Crystal; Symmetry; System; Functional; Calculated band gap [eV]; experiment
RbLuO2; R-3m; on the lattice of RbScO2; optB88-vdW; 3.11; -
SbF4; P1; -; rev-vdW-DF2; 3.32; -
Sr3WO6; C2/m; +2% biaxial strain in the (010) plane, other dimensions held; r2SCAN0; 5.41; -
Te; P212121; -; HSE12s; 0.00; Te (phase not stated): band gap 0.34 eV (4.2 K)
Sn3SeTe2; I4/mmm; -; DFT-LDA; 0.00; -
ordered In0.2Ga0.4Al0.4P; I-4m2; -; HSE; 2.08; -
NiCo2Pd; P3m1; -; HSEsol; 0.00; -
Al6O; R-3m; on the lattice of Ga6O; HSE; 0.00; -
LuCoGa5; P4/mmm; -0.8% uniaxial strain along [110]; GGA-PBEsol; 0.00; unstrained LuCoGa5 (P4/mmm): band gap 0 eV (a metal, no gap)
NbS; P-6m2; -; HSEsol; 0.00; -
CoNi5; P-62m; -; r²SCAN; 0.00; -
chalcopyrite AgGaSe2; -; +2.25% shear strain between [001] and [110]; r2SCAN50; 3.87; unstrained AgGaSe2 (I-42d): band gap 1.8 eV (powder, optical band gap)
ordered GaSb0.5PAs0.5; Pmm2; on the lattice of Ga2AlP2As; HSE; 0.00; -
MgCdS2; P4/mmm; at 12 GPa; HSE; 1.17; -
SrRu2Pb2; I4/mmm; -; DFT-LDA; 0.00; -
Y7Ni2TeSe; Imm2; -1% uniaxial strain along [001]; HSE; 0.00; -
Nb2As2P; Cm; -; HSE; 0.00; -
Cs2LiCoF6; P-3m1; -; GGA-PBEsol; 0.00; -
Pb4CdS2Te3; Cm; -; SCAN+rVV10; 0.63; -
NiMoO4; Cmcm; spins parallel; rVV10+U; 3.38; NiMoO4 (monoclinic alpha-NiMoO4, C2/m): band gap 2.35 eV (powder, UV-Vis absorption)
Hf2Ti2NbN5; R-3m; +2.4% biaxial strain in the (0001) plane; r2SCAN+SOC; 0.00; -
Cr3AgS8; C2/m; -; GGA-PBEsol; 0.00; -
In2B2N3P; Imm2; on the lattice of In2B2N3As; r²SCAN; 0.31; -
Ga3Se2S; P3m1; -0.75% biaxial strain in the (0001) plane; DD-RSH-CAM; 2.35; -